Formula & Symmetry & Case & Theory & Remark & Formation enthalpy [eV/atom] & measured \\
\hline
BAlSb$_{2}$ & R3m, no. 160 & - & MACE-MPA-0 (machine-learned potential) & - & 0.27 & - \\
nickel palladium antimonide Ni$_{2}$PdSb$_{4}$ & C2/m, no. 12 & - & WC & - & -0.14 & - \\
BiSbSeTe$_{2}$ & P2$_{1}$/m, no. 11 & 2D slab, 1 monolayer & PBE+D3 & doubtful: it includes the strain energy of another functional's geometry & -0.18 & - \\
MnP-type NiSi & Pnma & - & PBEsol & - & -0.59 & formation enthalpy = -89.6 kJ/mol, or -0.464 eV/atom (298 K) \\
lithium copper oxide Li$_{2}$CuO$_{2}$ & Immm, no. 71 & - & MACE-MPA-0 (machine-learned potential) & - & -1.48 & formation enthalpy = -778.2 kJ/mol (powder, 298 K, oxide melt drop solution calorimetry) \\
Pt-Bi compound PtBi$_{2}$ & I4/mmm, no. 139 & - & PET-MAD-S 1.6 (machine-learned potential) & - & -0.06 & - \\
Al$_{3}$GaSbAs$_{3}$ & R3m, no. 160 & - & PBE & - & -0.36 & - \\
fergusonite LaNbO$_{4}$ & C2/c, no. 15 & - & PBE & doubtful: it includes the strain energy of another functional's geometry & -3.19 & - \\
D022 ZrAl$_{3}$ & - & - & PBE & - & -0.47 & ZrAl3 (D023 tetragonal (tI16), I4/mmm): formation enthalpy = -206.4 kJ/mol (298 K, solution calorimetry in liquid Al) \\
galena (PbS) & - & - & PET-MAD-S 1.6 (machine-learned potential) & - & -0.71 & formation enthalpy = -100.4 kJ/mol, or -0.5203 eV/atom (298 K) \\
calcium gallium nitride CaGaN & P4/nmm, no. 129 & - & PBEsol & - & -0.82 & - \\
Co-Cu compound Co$_{2}$Cu & P$\bar{3}$m1, no. 164 & - & MACE-MPA-0 (machine-learned potential) & - & 0.07 & - \\
Hg$_{4}$Zn$_{2}$S$_{3}$Te$_{3}$ & Pm, no. 6 & - & PBE & doubtful: it includes the strain energy of another functional's geometry & -0.27 & - \\
Au$_{4}$PbSiP$_{4}$ & Amm2, no. 38 & - & PBEsol & - & -0.03 & - \\
Ge$_{2}$PBr & Pmn2$_{1}$, no. 31 & 2D slab, 1 monolayer & LDA & doubtful: it includes the strain energy of another functional's geometry & -0.26 & - \\
A-type Y$_{2}$O$_{3}$ & P$\bar{3}$m1, no. 164 & - & PBE & - & -3.51 & Y2O3 (Ia-3): formation enthalpy = -1905.3 kJ/mol (298 K) \\